PET-OMat-S (machine-learned potential) run on cubic SnMg2 (remark: without LO-TO splitting) finished: highest phonon wavenumber at q = 0 (without LO–TO splitting) = 205 cm⁻¹ [experiment: highest zone-centre phonon 221 cm⁻¹ (antifluorite, ceramic, 300 K, Raman spectroscopy)]